How well do first-principles methods describe Ag2SO3 (P21/c)?

Volume. Calculations give 15.59 Å³/atom with SevenNet-0 (machine-learned potential), 14.26 Å³/atom with PET-OMAD-S (machine-learned potential), 14.23 Å³/atom with r2SCAN+rVV10, 14.35 Å³/atom with r2SCAN+D4, 15.34 Å³/atom with DFT-HSE06, 14.29 Å³/atom with DFT-PBEsol and 14.64 Å³/atom with DFT-r2SCAN. In the lab it is 14.69 Å³/atom (diffraction).

Density. Calculations give 5.59 g/cm³ with DFT-r2SCAN, 5.335 g/cm³ with DFT-HSE06 and 5.75 g/cm³ with r2SCAN+rVV10. Measurements give 5.4 g/cm³.

Band gap. Calculations give 2.12 eV with DFT (LDA), 3.87 eV with GW (G0W0@r2SCAN), 2.13 eV with DFT-PBEsol, 2.46 eV with r2SCAN+rVV10, 3.79 eV with G0W0@r2SCAN, by G0W0, as the ionisation rates use it, 2.53 eV with DFT-r2SCAN, 3.34 eV with mTASK, 3.51 eV with DFT-HSE06, 4.35 eV with DD-r2SCANH with spin-orbit coupling, 2.38 eV with rVV10, 2.50 eV with r2SCAN+D4, 4.21 eV with HSE12 and 2.44 eV with WC. Measurements give 3.31 eV (optical gap, powder, UV-vis diffuse reflectance).

Formation energy. Calculations give -0.736 eV/atom with SevenNet-0 (machine-learned potential), -0.817 eV/atom with r2SCAN+rVV10, -0.796 eV/atom with DFT-r2SCAN and -0.732 eV/atom with DFT-PBEsol. Experiment gives -117.3 kcal/mol, or -0.8478 eV/atom (formation enthalpy, 298 K), -491 kJ/mol, or -0.848 eV per atom (formation enthalpy), -116 kcal/mol, or -0.8384 eV/atom (formation enthalpy) and -491.02 kJ/mol, or -0.84818 eV/atom (formation enthalpy).